B2NAs (P-4m2) (at 2.5 GPa) was studied in GFN1-xTB (tight binding), where its volume equals 9.5 Å³ per atom. cubic ordered NbW0.5Mo0.5 (F-43m) was studied in GGA-PBEsol, where its volume equals 16.3 Å³ per atom. Within GGA-PBEsol, Ni2AgZn (P4/mmm) (at 6 GPa) is found to have a volume of 12.0 Å³ per atom. tetragonal Sc2HfIn3 (P4/mmm) was studied in HSE, where its volume equals 22.0 Å³ per atom. Within SevenNet-l3i5 (machine-learned potential), scheelite-type LuVO4 (I41/a) (at 10 GPa) is found to have a volume of 10.9 Å³ per atom. In experiments on LuVO4 (I41/amd) at ambient pressure, the volume is 12.80 Å³/atom (298 K, diffraction). Within LC-ωPBE, trigonal Pb5SnS4Se2 (P-3m1) is found to have a volume of 26.7 Å³ per atom. Cu2ZnSnS4 (I-4) was studied in GGA-PBEsol, where its volume equals 19.4 Å³ per atom. When it is measured, the volume is 20.02 Å³/atom (293 K, diffraction). Within r²SCAN, trigonal InGaAl4P6 (P3m1) is found to have a volume of 21.3 Å³ per atom. tetragonal TbSCl (P4/nmm) was studied in SevenNet-0 (machine-learned potential), where its volume equals 21.1 Å³ per atom. trigonal GeScSbSe (P3m1) was studied in DFT-LDA, where its volume equals 28.2 Å³ per atom. Within PET-OMat-S (machine-learned potential), trigonal Ga3SbTe2 (P-3m1) is found to have a volume of 25.3 Å³ per atom. cubic Ti3In (Pm-3m) was studied in vdW-DF3-opt1, where its volume equals 17.4 Å³ per atom.